DFT results

According to r²SCAN, monoclinic Mg2Ru2O8ClF (No. 8) (remark: doubtful: two programs disagree under PBEsol) has a unit cell dimension a of 8.523 Å and a conventional unit-cell parameter β of 114.4 degrees.
At the BLYP level, tetragonal Co2FeGa (No. 123) shows a ΔE_f of -0.1 eV per atom. As measured, Co2FeGa (Fm-3m) has a formation enthalpy of -103 kJ/mol (give or take 0.027, at 298 K, by direct synthesis calorimetry).
At the r²SCAN+D3(BJ) level, ZnBiI (Cmcm) (on the lattice of ZnSbI) shows a computed minimum vertical band gap of 0.154 eV.
At the PBEsol level, tetragonal TaAsO5 (No. 129) shows an elastic stiffness constant C33 of 204.9 GPa, an elastic stiffness constant C44 of 52.38 GPa, a ν_VRH of 0.296, a longitudinal sound velocity v_l (polycrystalline) of 6.002 km/s, a polycrystalline shear wave velocity of 3.232 km/s and a θ_D from elastic constants of 459.6 K.
At the PBEsol level, cubic ZrPtZn2 (No. 216) shows a frequency of the lowest Γ-point optical mode (negative values denote imaginary frequencies) of 110.2 cm-1.
At the evGW@r²SCAN level, tetragonal Sr2IrH5 (No. 107) shows a computed energy gap of 1.8 eV.
According to HSE06, monoclinic Ba2AlGeP (No. 11) has a computed energy gap of 0.2 eV.
According to HSE12s, Pt2Al (Fm-3m) has an average volume per atom of 16 Å3/atom.
According to rSCAN, orthorhombic CsO (No. 71) has a hole effective mass (harmonic mean over directions) of 1.697 m_e.
At the HSE06 level, rhombohedral Al5As2Sb3 (No. 166) ((11-20) in-plane biaxial strain of -1%) shows a computed energy gap of 0.0 eV.
At the PET-OMAD-S (machine-learned potential) level, rhombohedral Sc2C (No. 166) shows a ΔE_f of -0.5 eV per atom.
At the HSE06 level, monoclinic MgZn3Se4 (No. 6) (remark: doubtful: it includes the strain energy of another functional's geometry) shows a ΔE_f of -1.0 eV per atom.
At the PET-MAD-S 1.6 (machine-learned potential) level, ScAgCuZn (F-43m) shows a frequency of the lowest Γ-point optical mode (negative values denote imaginary frequencies) of 105.2 cm-1.
According to PET-OMat-S (machine-learned potential), monoclinic Au3Sn6BiSb2 (No. 12) has a polycrystalline shear wave velocity of 1.615 km/s and a θ_D from elastic constants of 179.7 K.
According to HSE06, cubic perovskite SrFeO3 ((110) in-plane biaxial strain of +3%) has a frequency of the lowest Γ-point optical mode (negative values denote imaginary frequencies) of 121.0 cm-1.
At the HSE06 level, orthorhombic ZnCdHg2SeTe3 (No. 25) shows a computed minimum vertical band gap of 0.578 eV.
According to SevenNet-0 (machine-learned potential), Nb4CuGa (I422) (remark: without LO-TO splitting) has a highest-frequency Γ mode without LO–TO splitting of 221 cm-1.
At the TPSS level, orthorhombic CaLaPdCu (No. 38) shows an electronic density of states near the Fermi level (within about 0.2 eV) of 0.688 states/eV per atom and an average v_F of 3.844 10⁵ m/s.
At the PBEsol level, triclinic In2AlGaTe6 (No. 1) shows a ΔE_f of -0.3 eV per atom.
According to PET-MAD-S 1.6+D3(BJ) (machine-learned potential), orthorhombic PbCd4Se5 (No. 44) has a highest zone-center phonon frequency of the computed cell of 189.4 cm-1.
According to HSE12s, rhombohedral Ti2Pt2GeSi (No. 160) has a computed minimum vertical band gap of 1.942 eV.
At the r²SCAN level, hexagonal TaSnSe2 (No. 187) shows a ρ_0λ within the basal plane of 16.71 10⁻¹⁶ Ω m² and a ρ × λ parallel to the c axis of 61.06 10⁻¹⁶ Ω m².
According to HISS+SOC, trigonal TlCdRhCl6 (No. 149) has a bulk elastic modulus of 21 GPa.
At the PBEsol level, MgSc2Se4 (I-42m) (on the lattice of MgAl2Se4) shows a static dielectric constant of 9.
According to HSE06, orthorhombic W2IrNi (No. 25) (remark: without LO-TO splitting) has a highest-frequency Γ mode without LO–TO splitting of 229 cm-1.
According to PBEsol, SrNiAlGe2 (I4mm) has an electronic density of states near the Fermi level (within about 0.2 eV) of 0.328 states/eV per atom, a Voigt–Reuss–Hill shear modulus of 45.05 GPa, an E_VRH of 113.9 GPa, an elastic stiffness constant C11 of 143.1 GPa, an elastic stiffness constant C12 of 42.57 GPa and an elastic stiffness constant C13 of 53.33 GPa.
At the HSE12 level, tetragonal SrPd2SiAs (No. 107) (in the SrPd2SiP lattice) shows a frequency of the lowest Γ-point optical mode (negative values denote imaginary frequencies) of 97.74 cm-1.
According to PET-OMat-S (machine-learned potential), hexagonal Y3PtZn3Si2 (No. 189) has an average volume per atom of 19 Å3/atom.
According to HSE06, monoclinic Pt2Ge2TeS (No. 4) (remark: doubtful: it includes the strain energy of another functional's geometry) has an excess enthalpy over a mechanical mixture of P213 PtGeTe and P213 PtGeS of 66.80 meV atom⁻¹.
At the SevenNet-0 (machine-learned potential) level, NaCuHgSnSSe3 (P1) shows an average volume per atom of 28 Å3/atom.
At the LDA level, tetragonal PbTe2 (No. 140) ([110], [001] shear strain component = +6.75%) shows an electronic density of states near the Fermi level (within about 0.2 eV) of 0.154 states/eV per atom, a strain energy per atom of 9.711 meV atom⁻¹ and a shear stress τ of 1.532 GPa.
According to r²SCAN+D3(BJ)-ATM, trigonal BaV2PdO8 (No. 147) has a computed minimum vertical band gap of 2.220 eV.